First-principles data

calcite-type InBO3 (space group R-3c); PBE+D3; calculated widest gap in the density of states around E_F 2.568 eV; calculated E_LUMO − E_HOMO 2.568 eV; vs experimental value: band gap 5.3 eV (calcite type, powder)
Mg3O4Zn (space group #6), neutral Zn-on-Mg antisite (site 2 of 3), supercell of 32 atoms; GGA-PBEsol; calculated widest gap in the density of states around E_F 2.322 eV; calculated E_LUMO − E_HOMO 2.322 eV
Li2NbO6Ta (space group #146); PBE0@PBE; calculated widest gap in the density of states around E_F 6.160 eV; calculated E_LUMO − E_HOMO 6.160 eV
Al2AsSb (space group #3), Sn-for-Al substitution (site 2 of 2), 1 of 12 replaced; GGA-PBEsol; calculated widest gap in the density of states around E_F 0.531 eV; calculated E_LUMO − E_HOMO 0.000 eV
Al2GaInSb4 (space group #121), neutral In-on-Al antisite, supercell of 32 atoms; r²SCAN; calculated widest gap in the density of states around E_F 0.869 eV; calculated E_LUMO − E_HOMO 0.869 eV
CaCdGeP2 (space group P63mc); B3LYP; calculated widest gap in the density of states around E_F 1.014 eV; calculated E_LUMO − E_HOMO 1.014 eV
GeSi2N4 (space group I-42d), neutral Si vacancy, 28-atom cell; HSE; calculated widest gap in the density of states around E_F 2.124 eV; calculated E_LUMO − E_HOMO 1.532 eV; total magnetic moment per cell 4 μB; maximum site-projected spin moment 0.552 μB
Ga4SSe3 (space group #156), -2.4% biaxial strain in the (0001) plane; HSE06@PBE; calculated widest gap in the density of states around E_F 2.043 eV; calculated E_LUMO − E_HOMO 2.043 eV
S4SeZn5 (space group #8), Au-for-Zn substitution (site 4 of 5), 1 of 15 replaced; GGA-PBEsol; calculated widest gap in the density of states around E_F 1.491 eV; calculated E_LUMO − E_HOMO 0.000 eV
GeSi5 (space group #119), Al-for-Si substitution (site 2 of 3), 1 of 25 replaced; GFN1-xTB (tight binding); calculated widest gap in the density of states around E_F 0.305 eV; calculated E_LUMO − E_HOMO 0.000 eV
Hf2O8TiV (space group #1), neutral vacancy on the O sublattice (next to 2 Hf and 1 V), supercell of 36 atoms; HSE (remark: doubtful); calculated widest gap in the density of states around E_F 1.059 eV
hexagonal Cl3La, neutral O at an interstitial site, supercell of 24 atoms; r²SCANh; calculated widest gap in the density of states around E_F 4.773 eV; calculated E_LUMO − E_HOMO 4.773 eV; vs experimental value: undoped Cl3La (P63/m): band gap 7.0 eV
SSe3W2 (space group #156), Bi-for-W substitution (next to 3 S and 3 Se), 1 of 8 replaced; r²SCAN+rVV10; calculated widest gap in the density of states around E_F 0.273 eV; calculated E_LUMO − E_HOMO 0.000 eV
B6P (space group R-3m), Si substituting for B (next to 5 B and 1 P), 1 in 24; TPSS; calculated widest gap in the density of states around E_F 2.054 eV; calculated E_LUMO − E_HOMO 0.000 eV; vs experimental value: undoped B6P (rhombohedral, R-3m): band gap 3.4 eV (298 K, indirect)
AlAs3Ga2 (space group #156), neutral vacancy on the Ga sublattice (site 1 of 2), supercell of 24 atoms; GGA-PBE; calculated widest gap in the density of states around E_F 0.547 eV; calculated E_LUMO − E_HOMO 0.000 eV
Ga4AsP3 (space group P-43m), Sb substituting for As, 1 in 4; HSE03; calculated widest gap in the density of states around E_F 1.549 eV; calculated E_LUMO − E_HOMO 1.549 eV; vs experimental value: GaP0.75As0.25 (alloy, F-43m): band gap 2.12 eV (300 K, indirect, single-crystal epitaxial film, optical measurement)
LiO6SbSr3 (space group #167), neutral vacancy on the Sr sublattice, supercell of 44 atoms; GGA-PBE; calculated widest gap in the density of states around E_F 3.226 eV; calculated E_LUMO − E_HOMO 0.000 eV
rhombohedral Bi2Se3 (space group R-3m); HSE06+D4; calculated widest gap in the density of states around E_F 0.571 eV; calculated E_LUMO − E_HOMO 0.571 eV; vs experimental value: band gap 0.27 eV (tetradymite, 298 K)
rock-salt PbTe (space group Fm-3m); HSE; calculated widest gap in the density of states around E_F 1.108 eV; calculated E_LUMO − E_HOMO 1.108 eV; vs experimental value: band gap 0.31 eV (direct)
rock-salt CdS (space group Fm-3m), neutral S interstitial, 32-atom cell; HSE06@PBE; calculated widest gap in the density of states around E_F 1.040 eV; calculated E_LUMO − E_HOMO 1.040 eV; vs experimental value: undoped CdS (wurtzite, P63mc): band gap 2.42 eV (at Γ)
Mg2O8Sn3 (space group #186), Bi-for-Mg substitution (6-fold site), 1 of 4 replaced; GGA-PBE; calculated widest gap in the density of states around E_F 1.533 eV; calculated E_LUMO − E_HOMO 0.000 eV
Al2As5Ga4Sb (space group #156); HSE; calculated widest gap in the density of states around E_F 0.567 eV; calculated E_LUMO − E_HOMO 0.567 eV
Ge5Si3 (space group P3m1), neutral Ge-on-Si antisite (site 3 of 3), 32-atom cell; mBJ; calculated widest gap in the density of states around E_F 0.776 eV; calculated E_LUMO − E_HOMO 0.776 eV
SnSi5C6 (space group P3m1); HSE; calculated widest gap in the density of states around E_F 1.568 eV; calculated E_LUMO − E_HOMO 1.568 eV
Al4As2PSb (space group #25), Se-for-P substitution, 1 of 4 replaced; GGA-PBEsol; calculated widest gap in the density of states around E_F 0.505 eV; calculated E_LUMO − E_HOMO 0.000 eV
Ba2O6TiZr (space group #225), neutral vacancy on the Ti sublattice, supercell of 40 atoms; GGA-PBE (remark: doubtful: the moment doesn't fit the electron count, so bands are partly filled on this k-mesh); calculated widest gap in the density of states around E_F 1.851 eV; calculated E_LUMO − E_HOMO 0.000 eV; vs experimental value: undoped Ba2O6TiZr (alloy, Pm-3m): band gap 3.3 eV (diffuse reflectance)
AlGa2InO6 (space group #8), neutral vacancy on the Ga sublattice (site 2 of 2), supercell of 30 atoms; HSE06@PBE; calculated widest gap in the density of states around E_F 1.350 eV; calculated E_LUMO − E_HOMO 0.588 eV; total magnetic moment per cell 3 μB; maximum site-projected spin moment 0.457 μB
alpha-GeTe, neutral vacancy on the Ge sublattice, +1% biaxial strain in the (0001) plane, 32-atom supercell; LAK; calculated widest gap in the density of states around E_F 0.209 eV; calculated E_LUMO − E_HOMO 0.000 eV; vs experimental value: undoped GeTe (R3m): optical gap 0.5 eV
YbMg2SbBi (space group P3m1); r²SCAN+rVV10 (remark: 4f levels left out); calculated widest gap in the density of states around E_F 0.994 eV; calculated E_LUMO − E_HOMO 0.994 eV
AlInN3Sc (space group #156), O-for-N substitution (next to 3 Al and 3 Sc), 1 of 12 replaced; LDA; calculated widest gap in the density of states around E_F 1.724 eV; calculated E_LUMO − E_HOMO 0.000 eV
F2LuO2Y (space group #160), S-for-F substitution (next to 3 F, 1 Lu, 3 O and 3 Y), 1 of 8 replaced; GGA-PBE; calculated widest gap in the density of states around E_F 4.553 eV; calculated E_LUMO − E_HOMO 0.000 eV
NaI (space group Fm-3m); HSE; calculated widest gap in the density of states around E_F 4.781 eV; calculated E_LUMO − E_HOMO 4.781 eV; vs experimental value: optical gap 5.6 eV (lowest absorption peak)